formula & space group & functional & remark & result & measured \\
\hline
Cu$_{2}$CdTiS$_{4}$ & I$\bar{4}$2m, No. 121 & DFT-PBEsol & - & lattice constant a 5.437 Å; c-axis lattice parameter 10.55 Å; theoretical density 4.424 g/cc; average nearest-neighbor distance 2.306 Å; smallest first-neighbour distance of cadmium 2.512 Å; longest Cd bond length in the first coordination shell 2.512 Å & - \\
wurtzite indium phosphide & P6$_{3}$mc, No. 186 & GFN1-xTB (tight binding) & without LO-TO splitting & maximum zone-center phonon frequency (no LO-TO splitting) 336 cm⁻¹ & InP (F-43m): highest zone-centre phonon = 304 cm⁻¹ (at room temperature, by Raman scattering, on a single crystal) \\